When PbHgSSe [Pmm2] (at 1.5 GPa) is calculated with DFT (PBEsol), the lattice constant a is 4.116 Å, the lattice constant b is 5.636 Å, the lattice constant c is 4.115 Å, the density is 9.025 g/cm³, the mean distance to the nearest neighbour is 2.819 Å and the shortest distance from Pb to its first shell of neighbours is 2.818 Å.
When tetragonal Ti2HgC2 [P4mm] is calculated with r2SCAN meta-GGA, the volume is 17 Å³/atom.
We ran DFT (PBE) on rhombohedral VTaC2 [R-3m] (+0.5% equibiaxial strain in (0001)) and found that its lattice constant a is 3.091 Å, its lattice constant c is 14.83 Å, its density is 10.39 g/cm³, its mean distance to the nearest neighbour is 2.155 Å, its shortest distance from Ta to its first shell of neighbours is 2.205 Å and its longest distance from Ta to its first shell of neighbours is 2.205 Å.
We ran DFT (PBE) on rhombohedral ordered Sn0.125Si0.875C [R3m] and found that its electron effective mass is 0.44 m_e.
When half-Heusler LiInSn [F-43m] is calculated with PBE+D3(BJ), the lowest optical phonon at the zone centre (negative if imaginary) is 153.5 cm⁻¹.
We ran r2SCAN meta-GGA on monoclinic NbMo5N6 [C2/m] ([001] axis strained uniaxially by -1.5%) and found that its density of states within about 0.4 eV of the Fermi level is 0.423 states/eV per atom, its energy relative to the unstrained cell is 4.805 meV/atom and its uniaxial stress, positive in tension is -10.08 GPa.
We ran PET-MAD-S 1.6 (machine-learned potential) on monoclinic Si2GeN4 [P2_1/m] and found that its volume is 11 Å³/atom.
Experiment gives unstrained ZrS3 (ZrSe3 type, P21/m) a smallest direct gap of 2.57 eV (single crystal, E perpendicular to b, optical absorption). We ran GFN1-xTB (tight binding) on ZrS3 [P21/m] (-1% biaxial strain in the (001) plane) (remark: doubtful: it relaxed to a cell whose proportions differ from the given one's by over 8%) and found that its calculated smallest direct gap is 1.177 eV.
When LiCoSc2 [Fm-3m] is calculated with r2SCAN meta-GGA (remark: doubtful: differences from other cells or methods may come from unequal k-meshes, smearings or other settings), the lowest optical phonon at the zone centre (negative if imaginary) is 160.6 cm⁻¹.
When an atomically thin sheet of ordered GeS0.25Se0.25Te0.5 is calculated with r2SCAN meta-GGA (remark: doubtful), the electron affinity is 3.7 eV.
When cubic ordered LiBr0.75Cl0.25 [Pm-3m] is calculated with r2SCAN meta-GGA, the electron effective mass is 0.40 m_e.
In the lab, CuSiO3 (R-3) at ambient pressure shows a volume of 15.50 Å³/atom (diffraction). When orthorhombic CuSiO3 [Pmn2_1] (pressurized to 1.5 GPa) is calculated with PBE+D3(BJ), the volume is 12 Å³/atom.